pyrochlore Dy2Mn2O7: calculated and measured properties

Lattice constant a
- calculated, PBE+U: 10.03 Å
- experiment: 9.929 Å